Calculated properties

MgNi3B (Pm-3m) by DFT-r2SCAN -> density 6.26 g/cm3, cohesive energy (E_coh) 4.60 eV/atom, DOS at the Fermi level 0.632 per eV per atom
MgNi2GaGe (P3m1) by DFT-r2SCAN -> formation energy -0.32 eV/atom
tetragonal Sc2Ru (I4/mcm, tetragonal), (100) slab by DFT-PBE -> γ_surf 1.34 J m⁻²
BiCd2GaO6 (R3), gap: HSE06, wavelength: 589, thickness: 500 by r2SCAN with independent particles and HSE06's gap, where absorption reaches 1 per μm (remark: 0.32 eV above the gap) -> photon energy at which the absorption coefficient reaches 1 μm⁻¹ 2.22 eV
orthorhombic Cs2NaCaF5 (Imma, orthorhombic) by DFT-r2SCAN -> density 3.89 g/cm3, formation energy ΔEcp relative to the most competing phases 48 meV/atom, cohesive energy (E_coh) 4.32 eV/atom
Na3YCl6 (R-3) by r2SCAN+rVV10 -> formation energy -2.36 eV/atom
tetragonal Li3BaInO4 (P4_2/m, tetragonal) by DFT-r2SCAN -> density 4.85 g/cm3, formation energy ΔEcp relative to the most competing phases 38 meV/atom, cohesive energy (E_coh) 4.40 eV/atom
rhombohedral LaOF by r2SCAN+rVV10 -> density 6.10 g/cm3, formation energy ΔEcp relative to the most competing phases -54 meV/atom, cohesive energy (E_coh) 6.86 eV/atom [observed: LaOF (CaF2 type, Fm-3m): density = 6 g/cm³ (X-ray density from lattice constants, X-ray diffraction)]
monoclinic Cd2P3Cl (C2/c, monoclinic) by DFT-HSE06 -> computed minimum vertical gap between the valence and conduction bands 2.36 eV
BaFeO3 (P-3m1) by r2SCAN+U -> average volume per atom 14.1 Å³ per atom [observed: BaFeO3 (R3m): volume = 13.08 Å³/atom (293 K, diffraction)]
hexagonal BaIrBe2 (P6/mmm, hexagonal) by DFT-r2SCAN -> average volume per atom 20.6 Å³ per atom
NC|Si3|CN at −3% strain with 20×10¹² holes per cm² by our DFT code (LDA, charged gate) -> Stark contribution to the band-gap shift -3 meV, VG -5.56 V, capacitance-equivalent thickness (CET) 1.64 nm
GaSb, doped with 10^18.85 cm⁻³ Be, grown at 550 °C with anion share 0.5 by our DFT code (r2SCAN) (remark: an upper limit) -> log₁₀ of the charge carried by compensating defects in e per cm³ 12
rock-salt ZnS (Fm-3m) by DFT-r2SCAN -> density 4.99 g/cm3, formation energy ΔEcp relative to the most competing phases 311 meV/atom, cohesive energy (E_coh) 2.88 eV/atom [observed: ZnS (phase not stated): density = 4.08 g/cm³ (CVD material); ZnS (sphalerite, F-43m): cohesive energy = 3.17 eV per atom]
tetragonal TmRuSi (P4/nmm, tetragonal) by DFT-r2SCAN (remark: 4f levels left out) -> computed band gap Eg 0.00 eV
3C-BN voltage-blocking layer 20 µm thick with a dopant concentration of 2·10¹⁵ cm⁻³ by DFT-PBEsol -> excess energy over the binary phases 0.0 meV/atom
monoclinic Cs2Cd2O3 (C2/m, monoclinic) by r2SCAN+rVV10 -> computed minimum vertical gap between the valence and conduction bands 1.39 eV
rhombohedral YThN2 (R-3m, rhombohedral) by DFT-PBE -> average volume per atom 16.1 Å³ per atom
hexagonal PrPdSn (P-62m, hexagonal) by DFT-r2SCAN -> density 8.64 g/cm3, formation energy ΔEcp relative to the most competing phases -39 meV/atom, DOS at the Fermi level 0.32 per eV per atom
GaN doped with carbon by VASP (HSE06 on PBE+U geometries) -> Et − Ev 0.9577 eV, hole capture barrier height 0.203 eV, log10 of the hole-capture rate coefficient -6.83 cm³/s, luminescence photon energy 1.93 eV
TmH2 (Fm-3m) by DFT-r2SCAN -> average volume per atom 10.8 Å³ per atom [observed: volume = 10.99 Å³/atom (diffraction)]
PaB2 (P6/mmm) by DFT-PBE -> density 11.69 g/cm3, formation energy ΔEcp relative to the most competing phases -116 meV/atom, cohesive energy (E_coh) 7.15 eV/atom, DOS at the Fermi level 0.57 per eV per atom
tetragonal Sc2Co (I4/mcm, tetragonal) by DFT-PBE -> computed band gap Eg 0.00 eV
B2 IrAl (Pm-3m) by DFT-r2SCAN -> density 13.58 g/cm3, cohesive energy (E_coh) 6.40 eV/atom, DOS at the Fermi level 0.184 per eV per atom [observed: density = 13.709 g/cm³ (X-ray)]